DFT results

NaNi$_2$ (space group #227); GGA-PBEsol (remark: without LO-TO splitting); highest phonon wavenumber at q = 0 (without LO–TO splitting): 300 cm^-1
RbCdBr3 (space group P63mc); GGA-PBEsol (remark: without LO-TO splitting); highest phonon wavenumber at q = 0 (without LO–TO splitting): 186 cm^-1
zinc-blende InP (space group F-43m), +1% biaxial strain in the (001) plane; PET-OMAD-S+D3(BJ) (machine-learned potential) (remark: without LO-TO splitting); highest phonon wavenumber at q = 0 (without LO–TO splitting): 305 cm^-1 [observed: unstrained InP (zinc blende (B3), F-43m): highest zone-centre phonon 306.9 cm⁻¹ (confocal micro-Raman)]
Zn$_3$HgS$_2$Se$_2$ (space group #8); PET-OMat-S (machine-learned potential) (remark: without LO-TO splitting); highest phonon wavenumber at q = 0 (without LO–TO splitting): 271 cm^-1
trigonal Mg$_3$As$_2$; GGA-PBEsol (remark: without LO-TO splitting); highest phonon wavenumber at q = 0 (without LO–TO splitting): 285 cm^-1
BeAu (space group #221); PET-OMat-S (machine-learned potential) (remark: without LO-TO splitting); highest phonon wavenumber at q = 0 (without LO–TO splitting): 258 cm^-1
InAlP$_2$ (space group #115), -0.5% isotropic strain within the (001) plane; GGA-PBE (remark: without LO-TO splitting); highest phonon wavenumber at q = 0 (without LO–TO splitting): 402 cm^-1
LiAlH$_4$ (space group #215), +0.75% isotropic strain within the (110) plane; GGA-PBEsol (remark: without LO-TO splitting); highest phonon wavenumber at q = 0 (without LO–TO splitting): 1884 cm^-1 [observed: unstrained LiAlH4 (P21/c): highest zone-centre phonon 1837 cm⁻¹ (Raman)]
Pb2ZrSnO6 (space group Pmm2); SevenNet-0 (machine-learned potential) (remark: without LO-TO splitting); highest phonon wavenumber at q = 0 (without LO–TO splitting): 721 cm^-1
KMgH$_3$ (space group #221), +1.5% isotropic strain within the (001) plane; PBE+D3 (remark: without LO-TO splitting); highest phonon wavenumber at q = 0 (without LO–TO splitting): 1204 cm^-1
Sr2SnPbO6 (space group P4/mmm); GGA-PBE (remark: without LO-TO splitting); highest phonon wavenumber at q = 0 (without LO–TO splitting): 674 cm^-1
Co3PtSi8 (space group Pmmm); PET-OMat-S (machine-learned potential) (remark: without LO-TO splitting); highest phonon wavenumber at q = 0 (without LO–TO splitting): 412 cm^-1
MoSSe, sheet, +2% biaxial strain in its plane; GFN1-xTB (tight binding) (remark: without LO-TO splitting); highest phonon wavenumber at q = 0 (without LO–TO splitting): 367 cm^-1
rock-salt TiN (space group Fm-3m), +0.5% uniaxial strain along [001]; MEAM (force field) (remark: without LO-TO splitting); highest phonon wavenumber at q = 0 (without LO–TO splitting): 464 cm^-1
Ga$_3$PAsSb (space group #44), lattice fixed to that of In$_3$PAsSb; GGA-PBEsol (remark: without LO-TO splitting); highest phonon wavenumber at q = 0 (without LO–TO splitting): 256 cm^-1
CsRbTiCl$_6$ (space group #216); GGA-PBE (remark: without LO-TO splitting); highest phonon wavenumber at q = 0 (without LO–TO splitting): 313 cm^-1